Crystal & Symmetry & Case & Method & Result & measured \\
\hline
orthorhombic Sr₂Si₅N₈ & No. 31 & structure from r2SCAN relaxation & HSE06 with spin-orbit coupling & calculated least direct gap 4.50 eV & optical gap 4.4 eV (approximate, reflection spectrum) \\
GdRh2Si2 & I4/mmm & - & PBE+D3 & lattice constant a 4.026 Å; lattice constant c 9.938 Å & a = 4.042, c = 9.986 Å (ThCr2Si2-type tetragonal, powder X-ray diffraction) \\